{"formula": "PtPd2NiGe4", "sg": "Pm, No. 6", "xc": "AM05", "mean density of states in a window of roughly ±0.2 eV centred on EF [states/eV per atom]": 0.320}
{"formula": "Bi2SbTe3", "sg": "P-3m1", "case": "-2.4% biaxial strain in the (0001) plane", "xc": "DFT-LDA", "remark": "doubtful", "mean density of states in a window of roughly ±0.2 eV centred on EF [states/eV per atom]": 0.764}
{"formula": "Si3GeSn2", "sg": "Imm2", "case": "-2% biaxial strain in the (001) plane", "xc": "r2SCAN meta-GGA", "mean density of states in a window of roughly ±0.2 eV centred on EF [states/eV per atom]": 0.064, "total energy per atom referenced to zero strain [meV/atom]": 8.364, "average in-plane stress (tensile positive) [GPa]": -2.684}
{"formula": "TiSi2", "sg": "Fm-3m, No. 225", "xc": "GGA-PBE", "mean density of states in a window of roughly ±0.2 eV centred on EF [states/eV per atom]": 1.142, "Fermi velocity averaged over the Fermi surface [10⁵ m/s]": 3.407, "largest on-site spin moment [μ_B]": 0.037}
{"formula": "SnCd3Se2Te2", "sg": "P4mm, No. 99", "xc": "DFT-LDA", "mean density of states in a window of roughly ±0.2 eV centred on EF [states/eV per atom]": 0.272}
{"formula": "HfZrSe2Te2", "case": "2D sheet", "xc": "GGA-PBE", "remark": "doubtful", "mean density of states in a window of roughly ±0.2 eV centred on EF [states/eV per atom]": 0.180}
{"formula": "ordered Sn0.6Ge0.4", "sg": "R-3m, No. 166", "xc": "DFT-LDA", "mean density of states in a window of roughly ±0.2 eV centred on EF [states/eV per atom]": 0.495}
{"formula": "PbBi", "sg": "P4/mmm, No. 123", "xc": "PBE+D3", "mean density of states in a window of roughly ±0.2 eV centred on EF [states/eV per atom]": 0.504, "Fermi velocity averaged over the Fermi surface [10⁵ m/s]": 11.90}
{"formula": "wüstite (FeO)", "case": "biaxial ε∥ = +0.8%, (111) plane", "xc": "r2SCAN meta-GGA", "mean density of states in a window of roughly ±0.2 eV centred on EF [states/eV per atom]": 0.609, "Fermi velocity averaged over the Fermi surface [10⁵ m/s]": 3.178, "spin polarisation of the electronic states near the Fermi level [%]": -99.89, "largest on-site spin moment [μ_B]": 3.679, "total energy per atom referenced to zero strain [meV/atom]": 0.820, "average in-plane stress (tensile positive) [GPa]": 1.800, "measured": "FeO (Fm-3m): ordered moment = 4.03 μB (for Fe, for the composition Fe₀.₉₉O, at 8 K, by neutron diffraction, on a powder)"}
{"formula": "SnSb", "sg": "P4/mmm, No. 123", "xc": "r2SCAN meta-GGA", "mean density of states in a window of roughly ±0.2 eV centred on EF [states/eV per atom]": 0.520}
{"formula": "ZnAl7", "sg": "P4/mmm", "xc": "WC", "mean density of states in a window of roughly ±0.2 eV centred on EF [states/eV per atom]": 0.381}
{"formula": "In2NP", "sg": "P-6m2, No. 187", "xc": "DFT-LDA", "remark": "doubtful", "mean density of states in a window of roughly ±0.2 eV centred on EF [states/eV per atom]": 0.164}
{"formula": "TaSSe", "sg": "R3m, No. 160", "xc": "r2SCAN+D3(BJ)", "mean density of states in a window of roughly ±0.2 eV centred on EF [states/eV per atom]": 0.757, "Fermi velocity averaged over the Fermi surface [10⁵ m/s]": 2.660}
{"formula": "TaWN2", "sg": "P4/mmm", "xc": "GGA-PBEsol", "mean density of states in a window of roughly ±0.2 eV centred on EF [states/eV per atom]": 0.485}
{"formula": "Li2PtIn", "sg": "F-43m", "xc": "DFT-LDA", "mean density of states in a window of roughly ±0.2 eV centred on EF [states/eV per atom]": 0.342, "Fermi velocity averaged over the Fermi surface [10⁵ m/s]": 8.967}
{"formula": "ordered Sn0.6Ge0.3Si0.1", "sg": "R3m, No. 160", "case": "biaxial ε∥ = +1.6%, (0001) plane", "xc": "rSCAN", "mean density of states in a window of roughly ±0.2 eV centred on EF [states/eV per atom]": 0.116}